Computed values

tetragonal CuFeSe2 [#111]; vdW-DF-cx (remark: in its own antiferromagnetic order); magnetic moment 0.00 μB per atom
tetragonal TbPO4; PBE; electronic permittivity 3.30
Heusler Cu2NiSn; B3LYP; formation energy 0.11 eV per atom; vs measured: Cu2NiSn (alloy, Fm-3m): formation enthalpy = -56.39 kJ/mol (298 K, tin solution drop calorimetry)
tetragonal BaMn2P2 [#139]; r2SCAN, Reuss's bound at 300 K; bulk modulus 52 GPa
hemimorphite (Zn4Si2O7(OH)2·H2O); MS2; isotropic shear modulus 25.1 GPa; isotropic Young's modulus 68.6 GPa; isotropic Poisson's ratio 0.366; elastic constant C11 112 GPa; elastic constant C12 86.5 GPa; elastic constant C13 55.4 GPa; vs measured: shear modulus = 27 GPa (orthorhombic hemimorphite, Brillouin spectroscopy), Poisson's ratio = 0.345 (single crystal, Brillouin scattering)
tetragonal La10OSe14 [#142]; revTPSS; volume 26.6 Å³ per atom; vs measured: volume = 26.52 Å³/atom (153 K, diffraction)
3C-GaP; BEEF-vdW; volume 21.1 Å³ per atom; vs measured: volume = 20.24 Å³/atom (diffraction)
cubic TmPt2 [#227]; PBE+D3 (remark: 4f moments left out); magnetic moment 0.00 μB per atom
zinc-blende GaAs [#216]; rev-vdW-DF2; longitudinal speed of sound 4.79 km/s; transverse speed of sound 2.82 km/s; Debye temperature 324 K; vs measured: longitudinal speed of sound = 5.12 km/s, transverse speed of sound = 3.35 km/s (single crystal, 300 K, piezoelectrically active shear mode), Debye temperature = 344 K (cubic)
monoclinic CaFeSi2O6 [#15]; r2SCAN+U; lattice constant a 9.850 Å; lattice constant b 9.031 Å; lattice constant c 5.256 Å; cell angle β 104.67 degrees; vs measured: a = 9.843, b = 9.007, c = 5.24 Å (1.4 K, powder neutron diffraction, on the paper's own axes)
rock-salt BaS [#225], on the r2SCAN+rVV10 structure; QSGW with the vertex; computed band gap 4.05 eV; vs measured: band gap = 4.0 eV
tetragonal CdSiP2 [#122]; rVV10; formation energy -0.21 eV per atom; vs measured: formation enthalpy = -108.8 kJ/mol, or -0.2819 eV/atom